Computed values

- trigonal Ag₂CuSn [P3m1], at 4 GPa: GGA-PBEsol (remark: doubtful) density of states within about 0.4 eV of the Fermi energy 0.335 states/eV per atom
- monoclinic Ge₂Sb₂Te₅ [Cm]: WC (remark: doubtful: it includes the strain energy of another functional's geometry) enthalpy of formation -0.05 eV per atom; vs measured: Ge2Sb2Te5 (layered tetradymite-like, P-3m1): formation enthalpy -96.16 kJ/mol (298 K, silver-saturated, extrapolated from 455-505 K, EMF of galvanic cells)
- hcp Zn [P63/mmc], +1.5% biaxial strain in the (11-20) plane: SevenNet-l3i5 (machine-learned potential) (remark: without LO-TO splitting) maximum zone-center phonon frequency (no LO-TO splitting) 124 cm⁻¹; vs measured: unstrained Zn (hcp, P63/mmc): highest zone-centre phonon 4.57 THz (80 K, Γ3+ mode)
- Ge2Ga2Te5 [P-3m1]: rev-vdW-DF2 enthalpy of formation -0.13 eV per atom
- monoclinic InGaAlAs₃ [Cm]: GGA-PBE theoretical minimum direct energy gap 0.246 eV
- FeB-type YNi: GGA-PBEsol volume per atom 19.3 A^3/atom; vs measured: volume 20.34 Å³/atom (diffraction)
- monoclinic Li₅TaO₅ [C2/m]: HSE06@PBE theoretical electronic band gap 5.60 eV
- orthorhombic Al₃PAs₂ [Imm2], +1% uniaxial strain along [100]: GGA-PBE E_strain 0.752 meV/atom, uniaxial normal stress (compression negative) 1.091 GPa
- Ti₃SnS₈, two-dimensional crystal: GGA-PBE theoretical electronic band gap 0.00 eV
- monoclinic Ti₆C₅ [C2/m]: DFT-LDA (remark: doubtful: it includes the strain energy of another functional's geometry) enthalpy of formation -0.92 eV per atom
- rock-salt NbC [Fm3̄m]: GGA-PBE volume per atom 11.3 A^3/atom; vs measured: volume 11.16 Å³/atom (diffraction)
- Sr2HfTiO6 [C2/m]: r²SCAN density ρ 6.465 g/cm^3, mean nearest-neighbour distance 2.095 angstrom, a-axis lattice constant 9.776 angstrom, length of lattice vector b 5.651 angstrom, c 5.677 angstrom, cell angle beta (conventional cell) 125.4 degrees
- GaAlInP3 [P1]: PET-OMAD-S+D3(BJ) (machine-learned potential) ΔE relative to the P3m1 ordered structure (33% unlike pairs) -10.10 meV/atom
- tetragonal HfVO₄ [P4̄m2]: GGA-PBEsol (remark: without LO-TO splitting) maximum zone-center phonon frequency (no LO-TO splitting) 700 cm⁻¹
- tetragonal CsCuSnN₂ [P4̄m2]: r2SCAN+rVV10 theoretical electronic band gap 0.00 eV
- orthorhombic AuCuSn₈ [C222], +1% biaxial strain in the (001) plane: SevenNet-l3i5 (machine-learned potential) volume per atom 25.7 A^3/atom
- GdNi [Cmcm], -1.2% uniaxial strain along [001]: GGA-PBE density of states within about 0.2 eV of the Fermi energy 0.795 states/eV per atom, average Fermi velocity 3.683 10⁵ m/s, spin polarization near E_F -0.02 %, max. atomic spin moment m_s 6.853 μB, E_strain 0.339 meV/atom, uniaxial normal stress (compression negative) -0.472 GPa
- LiPbNiF6 [P-31c]: PBE+U a-axis lattice constant 5.245 angstrom, c 9.885 angstrom
- orthorhombic TiTa₂NbAl₈ [Imm2]: PET-OMAD-S (machine-learned potential) (remark: without LO-TO splitting) maximum zone-center phonon frequency (no LO-TO splitting) 354 cm⁻¹
- monoclinic GeSn₂N₄ [P2₁/m], +3% uniaxial strain along [001]: DFT-LDA theoretical minimum direct energy gap 0.405 eV
- tetragonal SiGe₃ [P4̄m2], -1% biaxial strain in the (001) plane: HSE theoretical electronic band gap 0.95 eV
- tetragonal Pb₂HfRuO₆ [I4/m], -2.4% biaxial strain in the (110) plane: CHGNet 0.3.0 (machine-learned potential) volume per atom 13.1 A^3/atom
- orthorhombic Pb₂ZrHfO₆ [Pmm2], +0.8% uniaxial strain along [001]: CHGNet 0.3.0 (machine-learned potential) volume per atom 15.0 A^3/atom
- hexagonal K₄PCl [P6̄m2]: GGA-PBE theoretical electronic band gap 0.17 eV